Formula; Symmetry; System; experimental value; Functional; Formation energy [eV per atom]
WCo7; P-6m2; -; -; r2SCAN; 0.16
InSnF3; Cm; -; -; r2SCAN+rVV10; -2.18
Th2AlSi2; Immm; -; -; r2SCAN; -0.66
TeBr; C2/m; -; -; r2SCAN+rVV10; -0.25
LiCa4B3N6; Im-3m; -; -; r2SCAN; -1.34
β-MnB; -; -; formation enthalpy = -75.3 kJ/mol (298 K); r2SCAN+rVV10; -0.50
Na2GeO3; Cmc2_1; -; -; r2SCAN; -1.95
Ba4ZnSi3; Pmm2; -; -; r2SCAN; -0.41
C4H6O3N2; P2_12_12_1; -; -; r2SCAN+D4; -0.28
KFe2GeN; Cmcm; -; -; r2SCAN; 0.04
Gd3InO6; Ia-3; -; -; r2SCAN; -3.22
SrCo2F6; P-31m; -; -; r2SCAN+U; -2.97
FePd5As; P4/mmm; -; -; r2SCAN; -0.30
Cu2FeO4; Imma; -; -; r2SCAN+U; -0.96
Sr3As2O6; P-1; -; -; r2SCAN; -2.48
PdGa2; Fm-3m; -; -; r2SCAN; -0.44
K3CoI5; Pnma; -; -; r2SCAN+U+rVV10; -1.21
Ga3Se; R-3m; -; -; r2SCAN+rVV10; -0.14
Ca2IrO5; Pnma; -; -; r2SCAN+rVV10; -2.08
C15 HfCr2; -; spin-restricted; -; r2SCAN; 0.10
TiPd3Pt4; I4/mmm; -; -; r2SCAN; -0.49
Fe5B6; Cmmm; -; -; r2SCAN; -0.19
La6UO12; R-3; -; -; HSE06; -3.60
MgTe6O13; R-3; -; formation enthalpy = -2526 kJ/mol (at 298 K, by acid-solution calorimetry); r2SCAN; -1.28
Ag2NiCl4; Cmmm; -; -; HSE06; -0.87
SrGe(BO3)2; R-3; -; -; r2SCAN; -2.59
Pb4BiFeTi4O15; Cmm2; -; -; r2SCAN+U; -2.34
SrLu2Te4; Pnma; -; -; r2SCAN; -1.70
CCTO (CaCu3Ti4O12); -; -; -; HSE06; -2.47
CaHgZn2Te4; I-42m; -; -; r2SCAN+rVV10; -0.65
Sn2SeS; Pmc2_1; -; -; r2SCAN+rVV10; -0.49
Ti2CS; P6_3/mmc; -; -; r2SCAN; -1.43